Computed values

* tetragonal Na4SrSe2F2 (space group P4/mmm): PBE+D3(BJ) (remark: without LO-TO splitting) maximum zone-center phonon frequency (no LO-TO splitting) 282 cm⁻¹
* hexagonal zirconium mononitride (ZrN) (space group P63/mmc): PET-OMat-S (machine-learned potential) (remark: without LO-TO splitting) maximum zone-center phonon frequency (no LO-TO splitting) 427 cm⁻¹
* rhombohedral ordered Ga0.5Al0.5N (space group R-3m): PBEsol (remark: without LO-TO splitting) maximum zone-center phonon frequency (no LO-TO splitting) 683 cm⁻¹
* tetragonal KAlTe2 (space group I4/mcm): PBEsol (remark: without LO-TO splitting) maximum zone-center phonon frequency (no LO-TO splitting) 336 cm⁻¹
* lonsdaleite (carbon) (space group P63/mmc), +2% biaxial strain in (0001), no Poisson relaxation: PBE (remark: without LO-TO splitting) maximum zone-center phonon frequency (no LO-TO splitting) 1253 cm⁻¹ [experiment: unstrained C (diamond, Fd-3m): highest zone-centre phonon 1332 cm⁻¹ (single crystal, Raman)]
* orthorhombic HfVRe (space group Imma): PET-MAD-S 1.6 (machine-learned potential) (remark: without LO-TO splitting) maximum zone-center phonon frequency (no LO-TO splitting) 298 cm⁻¹
* zinc-blende AlP (space group F-43m): PBE+D3(BJ) (remark: without LO-TO splitting) maximum zone-center phonon frequency (no LO-TO splitting) 443 cm⁻¹ [experiment: zone-centre TO phonon 54.5 meV (zincblende)]
* cadmium(II) iodide (CdI2), sheet, +3% in-plane biaxial strain: LDA (remark: without LO-TO splitting) maximum zone-center phonon frequency (no LO-TO splitting) 140 cm⁻¹
* 2H-WSe2 (space group P63/mmc), -1% biaxial strain in the (0001) plane: rev-vdW-DF2 (remark: without LO-TO splitting) maximum zone-center phonon frequency (no LO-TO splitting) 303 cm⁻¹ [experiment: unstrained WSe2 (P63/mmc): highest zone-centre phonon 310 cm⁻¹ (resonant Raman scattering)]
* trigonal HfMoN2 (space group P-3m1): PBEsol (remark: without LO-TO splitting) maximum zone-center phonon frequency (no LO-TO splitting) 579 cm⁻¹
* dhcp copper: GFN1-xTB (tight binding) (remark: without LO-TO splitting) maximum zone-center phonon frequency (no LO-TO splitting) 149 cm⁻¹
* tetragonal Tl2Te5 (space group I4/m): PET-OMat-S (machine-learned potential) (remark: without LO-TO splitting) maximum zone-center phonon frequency (no LO-TO splitting) 143 cm⁻¹